Ag12 Sb1 Sn3 [Pmm2, orthorhombic], -1.5% uniaxial strain along [100]; PBEsol; theoretical band gap: 0.00 eV
Li2Mn3SbO8 [P31c]; r²SCAN; theoretical band gap on the k-point mesh, which may exceed the true gap (0 if below 0.1 eV): 0.83 eV
Al5P3As2 [Cm]; GFN1-xTB (tight binding); lowest Γ-point phonon frequency excluding acoustic modes (imaginary reported as negative): 66.92 cm^-1
Mn1 Se1 [R-3m, rhombohedral], -2% biaxial strain in the (0001) plane; WC; total magnetic moment per atom: 0.00 μ_B/atom
Lu1 Nb1 O4 [P2₁, monoclinic]; SCAN; volume: 11.6 Å^3/atom
B1 TaC, +3% uniaxial strain along [001]; PBEsol (remark: without LO-TO splitting); highest-frequency Γ mode without LO–TO splitting: 572 cm^-1
rutile SnO₂ [P4₂/mnm, tetragonal], +1.6% biaxial strain in the (001) plane; PBE+D3(BJ); effective mass of electrons: 0.17 mₑ [measured: unstrained SnO2 (P42/mnm): electron mass = 0.3 m_e (density-of-states)]
eta′-Cu₆Sn₅, +2% biaxial strain in the (001) plane, other dimensions held; PET-MAD-S 1.6 (machine-learned potential); E_strain: 8.287 meV atom⁻¹; mean biaxial stress (tension positive): 3.588 GPa
Pt1 Se4 Sn1 [P3m1, trigonal]; PBE+D3(BJ); volume: 23.1 Å^3/atom
O1 Pb1, nanosheet; HSE06; theoretical band gap: 3.55 eV
SnSiO4 [Imm2]; PBEsol; formation energy: -2.07 eV atom⁻¹
Si6 Ta2 Zr1 [C222, orthorhombic], -0.8% biaxial strain in the (010) plane; PBE; DOS near E_F (about ±0.2 eV): 0.223 states/eV per atom; E_strain: 2.693 meV atom⁻¹; mean biaxial stress (tension positive): -3.551 GPa
B2 Ga1 N3 [Imm2, orthorhombic], +1.6% biaxial strain in the (001) plane; PBEsol; volume: 7.6 Å^3/atom
Bi2 Cl1 Er1 O4 [P4/mmm, tetragonal]; MACE-MPA-0 (machine-learned potential); bulk modulus B_0: 69 GPa
Co1 O2, nanosheet, +1.6% uniaxial strain in its plane, at right angles to a shortest lattice vector; PBEsol; vacuum work function: 7.60 eV
Co1 Ge2 Pd3 Si2 [Pm, monoclinic]; PBE; ⟨d_NN⟩ (Pd site, 10-fold coordination): 2.703 angstrom
S3 Se1 Sn2, nanosheet, +3% biaxial strain in its plane; HSE06@PBE; theoretical band gap: 1.93 eV
Pb1 S5 Sn4 [I4/mmm, tetragonal], -0.75% biaxial strain in the (001) plane; PBEsol; volume: 23.8 Å^3/atom
Hf3 Se7 Ta1 Te1 [P3m1, trigonal]; r²SCAN; theoretical band gap: 0.00 eV
Mo1 Nb1 S4 [P-6m2, hexagonal], +1% uniaxial strain along [1-100]; PBE+D3(BJ); DOS near E_F (about ±0.2 eV): 0.432 states/eV per atom
FeNiCdZn [Pmm2], -2.4% biaxial strain in the (001) plane; MACE-MPA-0 (machine-learned potential); E_strain: 8.037 meV atom⁻¹; mean biaxial stress (tension positive): -3.717 GPa
Cd1 Mg3 O8 Si1 Sn1 [R3m, rhombohedral]; PBE (remark: doubtful); directional harmonic mean hole mass ⟨1/m_h*⟩⁻¹: 1.724 mₑ
Au2 In1 Ni1 Sn2 [Immm, orthorhombic]; PBEsol; lowest Γ-point phonon frequency excluding acoustic modes (imaginary reported as negative): 43.29 cm^-1
Al1 Ga2 In1 O6 [Cm, monoclinic], on the lattice of ScInGa2O6; PBEsol; theoretical band gap: 1.54 eV
Ni1 Si1 [F-43m, cubic]; PBE; formation energy: 0.23 eV atom⁻¹ [measured: Ni1 Si1 (Pnma): formation enthalpy = -20.6 kcal/mol (298 K)]
Ge1 O8 Si2 W1 [C2/m, monoclinic], +1% uniaxial strain along [010]; PET-OMat-S (machine-learned potential); volume: 9.5 Å^3/atom
B6 Fe8 Mn15 [Fm-3m, cubic]; PBE; a: 10.49 angstrom
Mg1 O2 Sn1 [P4mm, tetragonal]; vdW-DF-C09; theoretical band gap: 1.32 eV
S2 W1 [P6₃/mmc, hexagonal], +4.5% uniaxial strain along [1-100]; GFN1-xTB (tight binding); volume: 17.6 Å^3/atom [measured: unstrained S2 W1 (P63/mmc): volume = 17.68 Å³/atom (diffraction)]
Mg1 Se2 Sn1 [P4/nmm, tetragonal]; PBE0@PBE; theoretical band gap: 1.23 eV
Pt1 Si1 Ti1 [F-43m, cubic]; SevenNet-0 (machine-learned potential); volume: 17.1 Å^3/atom
Al6 As3 N1 P2 [P31m, trigonal], on the lattice of Ga6P2NAs3; r²SCAN; theoretical band gap: 1.08 eV